With r2SCAN, we obtain for CrAgSe2 (No. 166) (lattice fixed to that of NaCrSe2) a net magnetization of 0.75 Bohr magnetons per atom. Measurements on unstrained CrAgSe2 (hexagonal delafossite-type, polar R3m) find a saturation moment per atom of 0.7 μB (single crystal, in a saturating field, pulsed-field magnetization).